{"compound": "magnesium zinc cadmium oxide Mg3Zn2CdO6", "space_group": "Pm, #6", "method": "PET-MAD-S 1.6+D3(BJ) (machine-learned potential)", "volume [Å³ per atom]": 12.4}
{"compound": "wurtzite InSb", "system": "initial structure: wurtzite", "method": "DFT-PBE", "volume [Å³ per atom]": 36.5, "experiment": "InSb (F-43m): volume 34.12 Å³/atom (diffraction)"}
{"compound": "SnSi2Ge3", "space_group": "Imm2, #44", "system": "(001)-plane biaxial strain: +2.4%, cell clamped out of plane", "method": "DFT-PBEsol", "lowest optical phonon at the zone centre (negative if imaginary) [cm⁻¹]": 67.40}
{"compound": "tin selenide SnSe", "system": "freestanding sheet, under an in-plane biaxial strain of +2.4%", "method": "DFT-r2SCAN", "energy relative to the unstrained cell [meV/atom]": 6.813, "mean in-plane stress, positive in tension [N/m]": 0.922}